Comparing methods with experiment: lattice constant c

### InCuFe2Se4 (I-42m)
| source | value | notes |
|---|---|---|
| r2SCAN meta-GGA | 11.63 Å | calculated |
| DFT (PBEsol) | 11.22 Å | calculated |
| lab | 11.495 Å | powder X-ray diffraction |

### 3R-MoS2 (R3m)
| source | value | notes |
|---|---|---|
| HSE06+D3 | 18.64 Å | calculated |
| r2SCAN+rVV10 | 18.54 Å | calculated |
| rVV10 | 18.48 Å | calculated |
| lab | 18.33 Å | 3R |
| lab | 18.45 Å | rhombohedral |

### CsO3Br (R3m)
| source | value | notes |
|---|---|---|
| DFT (PBEsol) | 8.241 Å | calculated |
| r2SCAN meta-GGA | 8.203 Å | calculated |
| HSE06 hybrid DFT | 8.53 Å | calculated |
| lab | 8.18 Å | G0_7 type |

### CsAs4F13 (I-4)
| source | value | notes |
|---|---|---|
| DFT (PBEsol) | 6.692 Å | calculated |
| lab | 6.726 Å | 200 K, diffraction |